intermetallic Ti3Au2In3 (P-62m, No. 189), gold-197 Mössbauer spectra by r2SCAN → Au quadrupole splitting -0.12 mm/s, principal EFG component V_zz at the Au site -0.98 ×10²¹ V/m², EFG asymmetry parameter η at the Au site 0.90
intermetallic YMg4Co (Pmma, No. 51) by r2SCAN → interstitial electron count per f.u. 0.19
Ba2AuZnGe2 (P-6m2) by r2SCAN → principal EFG component V_zz at the Au site 33.0 ×10²¹ V/m², EFG asymmetry parameter η at the Au site 0.00
ZnMnTe2 (R3m) by r2SCAN+rVV10 → root-mean-square displacement of Zn along one axis at 298 K 0.136 Å, root-mean-square displacement of Mn along one axis at 298 K 0.141 Å, root-mean-square displacement of Te along one axis at 298 K 0.125 Å
zirconium chloride (ZrCl3) (P6_3/mcm, No. 193) by r2SCAN+D3 → atomic volume 26.5 Å³ per atom [observed: ZrCl3 (C2/m): volume = 40.84 Å³/atom (diffraction)]
half-Heusler TiRhBi, conduction electrons by HSE06+SOC → S (300 K, doping 1e+18 cm⁻³) -712 uV/K, S (300 K, doping 1e+19 cm⁻³) -514 uV/K, S (300 K, doping 1e+20 cm⁻³) -317 uV/K, S (300 K, doping 1e+21 cm⁻³) -136 uV/K
intermetallic Sc2ZrGa2 (P4/mbm, No. 127) by r2SCAN → T_CW 141 K
PdSi3P2 (P1, No. 1) by HSE06+SOC → intrinsic thermopower along the third most conductive direction at 900 K 14 uV/K
lanthanum iron boride (La2Fe5B4) (Fmmm, No. 69) by r2SCAN+SOC → magnetic anisotropy energy density 0.028 MJ/m³, magneto-crystalline anisotropy energy E_MCA 0.0049 meV per magnetic atom
intermetallic Pd5Pt4Ag (P4/mmm, No. 123) by r2SCAN → universal anisotropy index A^U 1.2
intermetallic La2CuAu (P2_1/m, No. 11) by r2SCAN → principal EFG component V_zz at the Au site 21.9 ×10²¹ V/m², EFG asymmetry parameter η at the Au site 0.01
SnS monolayer/Mo(110) by r2SCAN+rVV10 (remark: the sheet didn't stay whole) → interlayer distance 1.816 Å
potassium lead uranium bromide (K2PbUBr8) (P2/m, No. 10) by r2SCAN+U shifted to the HSE06 gap → ideal solar conversion efficiency of a 0.5 micron thick PV cell without phonon-assisted absorption 3.5 %
strontium rhodium iridium oxide (Sr2RhIrO8) (P-1, No. 2) by r2SCAN → principal EFG component V_zz at the Ir site -19.4 ×10²¹ V/m², EFG asymmetry parameter η at the Ir site 0.37, unsigned quadrupole coupling constant (QCC) of Ir 383 MHz, highest zero-field quadrupole resonance frequency of the Ir nuclei 196 MHz
Ag3Br5 (P-1) by r2SCAN+rVV10 shifted to the HSE06 gap → index of refraction at 589 nm 3.24
intermetallic FePd3Pt2 (Cmmm, No. 65) by r2SCAN → principal EFG component V_zz at the Pt site 2.07 ×10²¹ V/m², EFG asymmetry parameter η at the Pt site 0.76